Computed values

Fr2ZnCdAs2 (space group P-6m2) by DFT (r2SCAN) -> formation energy -0.47 eV/atom
K$_{3}$MoS$_{4}$ (space group I$\bar{4}$3m) by DFT (r2SCAN) -> formation energy -1.16 eV/atom
Hf$_{6}$N$_{6}$TeS$_{2}$ (space group P$\bar{3}$1m) by PET-MAD-S 1.6 (machine-learned potential) -> formation energy -1.87 eV/atom
ZrAgAl (space group P$\bar{6}$2m) by DFT-LDA -> formation energy -0.31 eV/atom
Co2Te (space group Cmcm) by r²SCAN+rVV10 (remark: doubtful) -> formation energy 0.02 eV/atom
TeBiCl (space group P3m1) by MACE-MPA-0+D3(BJ) (machine-learned potential) -> formation energy -0.70 eV/atom; vs measured: TeBiCl (P63mc): formation enthalpy = -165 kJ/mol (give or take 0.023, at 298 K, from vapour pressures)
CoCu$_{4}$Ag$_{4}$ (space group I4/mmm) by SOGGA11 (remark: not the ground state; doubtful: it includes the strain energy of another functional's geometry) -> formation energy 0.21 eV/atom
Ba4Hf3Se10 (space group I4/mmm) by DFT (r2SCAN) -> formation energy -1.94 eV/atom
LaCdAg$_{3}$Si$_{2}$ (space group Amm2) by vdW-DF-C09 (remark: doubtful: it includes the strain energy of another functional's geometry) -> formation energy -0.35 eV/atom
MgCd2Zn4Te7 (space group R3m) by DFT (PBEsol) -> formation energy -0.43 eV/atom
SrAu$_{4}$In$_{2}$ (space group I4/mmm) by DFT (PBEsol) -> formation energy -0.44 eV/atom
Au$_{3}$Ag (space group Pmm2) by DFT (r2SCAN) -> formation energy -0.04 eV/atom
Zn6NPBi2 (space group Fm-3m) by PET-OMat-S (machine-learned potential) -> formation energy 0.26 eV/atom
Rb$_{2}$Cu$_{2}$STe (space group Amm2) by PBEsol+D3(BJ) (remark: doubtful: it includes the strain energy of another functional's geometry) -> formation energy -0.53 eV/atom
Fe$_{2}$CoNi (space group P4/mmm) by SevenNet-0 (machine-learned potential) -> formation energy -0.04 eV/atom
InAl3O6 (space group C2/m) by DFT-LDA (remark: doubtful: it includes the strain energy of another functional's geometry) -> formation energy -2.91 eV/atom
Ni$_{7}$Ge (space group Fm$\bar{3}$m) by DFT (PBEsol) -> formation energy -0.14 eV/atom
CaNb$_{2}$Se$_{6}$ (space group C2/m) by MACE-MPA-0 (machine-learned potential) -> formation energy -0.82 eV/atom
Sn$_{2}$SbTeSe$_{3}$ (space group C2) by hybrid DFT (HSE06) (remark: doubtful: it includes the strain energy of another functional's geometry) -> formation energy -0.24 eV/atom
SrMnZnSb (space group P4/nmm) by DFT (r2SCAN) (remark: not the ground state; doubtful: it includes the strain energy of another functional's geometry) -> formation energy -0.22 eV/atom
LaCuF$_{6}$ (space group R$\bar{3}$) by SevenNet-l3i5 (machine-learned potential) (remark: doubtful: it relaxed to a cell whose proportions differ from the given one's by over 8%) -> formation energy -2.75 eV/atom
CoPSe$_{4}$ (space group C2/m) by rev-vdW-DF2 -> formation energy -0.22 eV/atom
Ti$_{2}$MoCo (space group Fm$\bar{3}$m) by RPA@r²SCAN -> formation energy -0.20 eV/atom
AuSn$_{2}$Sb$_{3}$ (space group Cc) by OFR2 (remark: doubtful: it includes the strain energy of another functional's geometry) -> formation energy 0.02 eV/atom
Ta$_{4}$ZrTe$_{10}$ (space group R3m) by DFT (r2SCAN) (remark: doubtful: it includes the strain energy of another functional's geometry) -> formation energy -0.49 eV/atom
TaHf$_{7}$N$_{4}$ (space group P3m1) by mBEEF (remark: doubtful: it includes the strain energy of another functional's geometry) -> formation energy -1.24 eV/atom
NaLiGe$_{2}$Cl$_{6}$ (space group R3) by vdW-DF2 -> formation energy -1.50 eV/atom
TiTaMoCo (space group F$\bar{4}$3m) by MACE-MPA-0 (machine-learned potential) -> formation energy -0.22 eV/atom
CsCN (space group Pmmn) by r²SCAN+SOC -> formation energy -0.41 eV/atom; vs measured: CsCN (Pm-3m): formation enthalpy = -27 kcal/mol (298 K)
Fe2Ni9Ge (space group P4/mmm) by hybrid DFT (HSE06) -> formation energy -0.26 eV/atom
TaCoIrAl5 (space group P2), P2 order by hybrid DFT (HSE06) (remark: doubtful: it includes the strain energy of another functional's geometry) -> formation energy -0.35 eV/atom
MgPb$_{4}$Zn$_{2}$Te$_{7}$ (space group Imm2) by DFT (r2SCAN) -> formation energy -0.42 eV/atom